monoclinic CsSbSe₂ (P2₁/c) | optB86b-vdW | a: 7.556 Å | unit-cell parameter b: 10.152 Å | unit cell dimension c: 7.512 Å | crystallographic angle β: 102.73 deg
orthorhombic RbCuZrSe₃ (Cmcm) | vdW-DF2 | average volume per atom: 27.7 Å3/atom
ceria (ceric oxide) | optB86b-vdW | ΔEf: -3.61 eV per atom [experiment: formation enthalpy -1090.4 kJ/mol, or -3.7671 eV/atom (cubic, 298 K)]
hexagonal magnesium diboride | optB88-vdW | G (polycrystalline average): 118 GPa | isotropic Young's modulus: 280 GPa | effective isotropic Poisson ratio: 0.185 | c11: 424 GPa | c12: 56.5 GPa | c13: 35.3 GPa [experiment: shear modulus 115.6 GPa (polycrystal, 295 K, resonant ultrasound spectroscopy), Young's modulus 273.5 GPa (ceramic, resonant ultrasound spectroscopy), Poisson's ratio 0.183 (ceramic, resonant ultrasound spectroscopy)]
Ca3Cr2Si3O12 (Ia-3d) | PBE+D3 | a: 12.023 Å [experiment: a = 11.97 Å (uvarovite)]
defect chalcopyrite HgIn₂Te₄ (I4̄), structure relaxed with r2SCAN+rVV10 | HISS | calculated energy gap: 1.57 eV [experiment: band gap 0.86 eV (defect chalcopyrite, 298 K, structure assignment uncertain)]
Cs2Ag2TiS4 (P42/mcm) | PBE | average volume per atom: 28.9 Å3/atom [experiment: volume 27.35 Å³/atom (153 K, diffraction)]
titanium tin carbide MAX phase | RPBE | c33: 241 GPa | c44: 86.9 GPa | c66: 85.2 GPa
indium monoantimonide-I | r²SCAN+rVV10, Reuss's bound at 300 K | bulk modulus B: 45 GPa [experiment: bulk modulus 47.4 GPa (zincblende)]
C1b MnNiSb | HSE06 | net magnetization: 1.39 μB/atom [experiment: saturation moment per atom 1.31 μB (cubic)]
cubic lithium iodide | B3LYP | average volume per atom: 28.7 Å3/atom [experiment: volume 27.00 Å³/atom (diffraction)]
cubic SrF2 (Fm-3m) | vdW-DF-cx | ΔEf: -4.03 eV per atom [experiment: formation enthalpy -289 kcal/mol, or -4.18 eV/atom (298 K)]
L12 LuPd₃ | r²SCAN+D3 | average volume per atom: 16.3 Å3/atom [experiment: volume 16.35 Å³/atom (diffraction)]
Ca₃Fe₂Si₃O₁₂ garnet | optB88-vdW | bulk modulus B: 144 GPa [experiment: bulk modulus 159 GPa (andradite, single crystal, isothermal, static compression)]
tetragonal CsAuBr₃ perovskite | HSE06 | calculated minimum vertical gap between the valence and conduction bands: 1.50 eV [experiment: band gap 1.6 eV (optical measurement)]
orthorhombic PbFeO(BO₃) (Pnma) | AM05 | calculated energy gap: 0.30 eV